[Stillinger-Weber (force field)] rhombohedral Zn7S4Se3 (R3m, #160), (0001) biaxial strain, ε = +1.2%: strain energy per atom = 2.491 meV atom⁻¹, ⟨σ∥⟩ (tension positive) = 1.571 GPa
[DFT (PBEsol)] tetragonal FeNiO2 (P4/mmm, #123): electronic DOS in a window of about ±0.2 eV centered on the Fermi energy = 1.007 states/eV per atom, average vF = 1.837 10⁵ m/s, spin polarization near EF = -58.02 %, maximum local spin moment = 3.734 Bohr magnetons
[DFT (PBEsol)] tetragonal CoNiAl2 (P4/mmm, #123): mean atomic volume = 11.5 Å³ per atom
[GFN1-xTB (tight binding)] cubic ordered Sn0.125Si0.375Ge0.5 (P-43m, #215) (remark: without LO-TO splitting): ω_max(Γ) = 334 cm-1
[MACE-MPA-0+D3(BJ) (machine-learned potential)] monoclinic BaPbHf2O6 (Cm, #8) (remark: without LO-TO splitting): ω_max(Γ) = 735 cm-1
[DFT-LDA] tetragonal Ni5Au3 (I4/mmm, #139), (110) biaxial strain, ε = -2%: electronic DOS in a window of about ±0.2 eV centered on the Fermi energy = 1.563 states/eV per atom, spin polarization near EF = -67.62 %, maximum local spin moment = 0.527 Bohr magnetons
[PBE+D4] Ga3AsSb2 (P3m1) (remark: doubtful): electronic DOS in a window of about ±0.2 eV centered on the Fermi energy = 0.031 states/eV per atom
[DFT (PBEsol)] tetragonal Cs2SnGeBr6 (P4/mmm, #123): mean atomic volume = 35.5 Å³ per atom
[CHGNet 0.3.0 (machine-learned potential)] monoclinic ordered Si0.5Ge2.5N4 (Pm, #6), (001) biaxial strain, ε = -2.4%: mean atomic volume = 12.2 Å³ per atom
[DFT (PBEsol)] face-centered cubic nickel: mean atomic volume = 10.4 Å³ per atom [observed: volume = 10.94 Å³/atom (293 K, diffraction)]
[DFT (PBEsol)] Pb4AlRuTa2O12 (I4/mmm): calculated density = 10.09 g/cm3, average distance from each atom to its closest neighbor = 2.090 Å, cell length a = 5.613 Å, cell parameter along the c axis = 15.78 Å, mean Al-site bond distance (CN = 6) = 1.929 Å
[PBE+D3(BJ)] Hf5S9Se (P3m1): harmonic mean of the directional hole effective masses = 0.303 m₀
[SevenNet-0 (machine-learned potential)] orthorhombic Mn5FeSi2 (Amm2, #38) (remark: doubtful: it relaxed to a cell whose proportions differ from the given one's by over 8%): mean atomic volume = 11.1 Å³ per atom
[DFT-LDA] GdScAlN3 (Imm2): magnetic moment = 1.17 μB per atom
[PBE+U] Au2MnF6 (P42/mnm): formation energy = -1.69 eV/atom
[DFT (PBE)] rhombohedral ordered SrS0.25Se0.75 (R-3m, #166), uniaxial strain ∥ [11-20]: -0.5%: mean atomic volume = 30.3 Å³ per atom